DFT results

fresnoite-type V₃K₂O₈ by HSE06 → theoretical band gap 2.98 eV; vs observed: optical gap = 0.5 eV (in the basal plane, ab-plane reflectance with Kramers-Kronig analysis)
orthorhombic AuPd₃Mg₂ [#65] by r2SCAN → maximum ρλ over the transport axes 16.4 ×10⁻¹⁶ Ω m²